Calculated properties

With r2SCAN, we obtain for ScPt2Cu in P4/mmm a ΔH_f of -1.0 eV/atom.
Calculations on the magnesium manganese molybdenum oxide MgMn2Mo3O12 in P2/c with r²SCAN+U yield a shear elastic modulus of 33 GPa and a Young modulus of 91 GPa.
Calculations on pyrite-type platinum diarsenide with r2SCAN yield a minimum anti-site pair energy of 4.40 eV.
With r2SCAN, we obtain for the C_i defect in calcium ruthenium boride CaRu2B2 in I4/mmm (remark: with one B atom pushed out of its site) a relaxation volume of one C interstitial of -4.2 Å3.
Calculations on ZrHfCN in R3m with r2SCAN yield a mass density of 9.97 g/cm^3, an E_compound − E_competing phases of 8 meV atom⁻¹, a crystal binding energy relative to isolated atoms of 7.68 eV/atom and an electronic DOS g(E_F) of 0.23 per eV per atom.
In experiments on NaGdS2 (R-3m), the band gap is 3.76 eV (doped, band edge in photoluminescence excitation). With HSE06, we obtain for sodium gadolinium sulfide in R-3m a computed band gap E_g of 3.2 eV.
With r²SCAN, with faces that a learned potential relaxed and DFT didn't, we obtain for cyanogen in Pbca an E_f (5 nm NP, from slabs relaxed by MLIP, not DFT) of 0.742 eV/atom.
Calculations on the (331) facet of iridium beryllium silicide Ir2BeSi in Fm-3m with r2SCAN yield an electron work function of 5.1 eV.